DFT results

Calculations on Rb₂CuMnCl₆ in No. 139 with r²SCAN+rVV10 yield a volume per atom of 24 A^3/atom. Experimentally, PtSb2 (Pa-3) has a volume of 22.28 Å³/atom (diffraction). Calculations on pyrite-type platinum diantimonide in No. 205 with DFT-PBE yield a volume per atom of 23 A^3/atom. Calculations on Co₂AlB₂ in No. 65 with DFT (r2SCAN) yield a volume per atom of 9 A^3/atom. With r²SCAN+U, we obtain for TiVF₆ in No. 149 a volume per atom of 12 A^3/atom.